Calculated properties

Pd2Rh2SbAs (P4mm), uniaxial [110] strain of -1% / HSE06 / theoretical band gap: 0.00 eV
MoMgSe4 (P2/c) / AM05 / theoretical band gap: 0.00 eV
ordered TiGa0.75Al0.25 (Pmm2), at the lattice parameters of Zr4Ga3Al / MS-B86bl / theoretical band gap: 0.00 eV
TcCaF6 (R-3), -3% (0001) biaxial strain, out-of-plane dimension fixed / HLE17 / theoretical band gap: 0.00 eV
D019 InTi3 (P6_3/mmc), uniaxial [1-100] strain of +1% / r²SCAN-L / theoretical band gap: 0.00 eV
C10H2Cl2O2S2 (P2_1/c) / HSE06+D3(BJ) / theoretical band gap: 1.53 eV
Ni8Si (I4/mmm) / HSE06 / theoretical band gap: 0.00 eV
ordered Cd0.75Zn0.25Se (P-43m) / MS-PBEl / theoretical band gap: 0.98 eV
InAu2Pu2 (P4/mbm) / PBEsol+D3(BJ) (remark: not the ground state) / theoretical band gap: 0.00 eV
Al5Mn2Mo (I4/mmm), uniaxial [100] strain of -4.5% / HSE06 / theoretical band gap: 0.00 eV
skippenite (Bi2Se2Te) (R-3m) / DD-r²SCANH / theoretical band gap: 1.30 eV [measured: Bi2Se2Te (alloy, R-3m): band gap 0.25 eV (ARPES at 10-80 K)]
wolframite-type NiMoO4 (P2/c), +0.8% uniaxial strain along [010] / HSE06 / theoretical band gap: 3.13 eV [measured: unstrained NiMoO4 (P2/c): band gap 1.7 eV (polycrystal, 295 K, optical reflectance edge)]
CdAs2 (I4122), -1.6% biaxial strain in the (100) plane / HSE06 / theoretical band gap: 0.94 eV [measured: unstrained CdAs2 (I4122): band gap 1.0 eV (298 K)]
MgZn2SeTe2 (P3m1) / HSE06 / theoretical band gap: 1.50 eV
ordered Ge0.875Si0.125 (P-4m2), uniaxial [100] strain of +1% / r2SCAN / theoretical band gap: 0.37 eV
BiAs2ScSe2Te4 (Pm) / HSE06 / theoretical band gap: 0.75 eV